WMo2Cr in F-43m, -1.5% biaxial strain in the (001) plane | HSE06 | V/N: 14 A^3/atom
Mo2PtAu in Cmmm | PBEsol | V/N: 15 A^3/atom
double perovskite Ba2ScSbO6, +2.25% biaxial strain parallel to (001) | SCAN | V/N: 14 A^3/atom
Pd4SnBi in F-43m | HSE06 | V/N: 18 A^3/atom
Ti2HfNi in P4/mmm | r2SCAN | V/N: 16 A^3/atom
In4P3Sb in I-42m | PET-OMat-S (machine-learned potential) | V/N: 29 A^3/atom
WSe3 in Pm-3m | PET-OMAD-S (machine-learned potential) | V/N: 29 A^3/atom
Cu2Al in P-3m1 | r2SCAN | V/N: 12 A^3/atom
B2 RhZn | SCAN | V/N: 13 A^3/atom
Ir7Cu in Fm-3m | PBEsol | V/N: 14 A^3/atom
VCoSi in F-43m | MS2 | V/N: 13 A^3/atom; vs experiment: VCoSi (Pnma): volume 12.23 Å³/atom (293 K, diffraction)
In2Al2N3As in Cmm2 | LDA | V/N: 15 A^3/atom
In3Ga2As4Sb in R3m | MACE-MPA-0 (machine-learned potential) | V/N: 29 A^3/atom
InAl2NP2 in Imm2, at 8 GPa | r2SCAN | V/N: 17 A^3/atom
Ga2InNAs2 in Imm2 | PBEsol | V/N: 20 A^3/atom
TiHg in P4/nmm | r2SCAN | V/N: 19 A^3/atom; vs experiment: TiHg (P4/mmm): volume 18.29 Å³/atom (diffraction)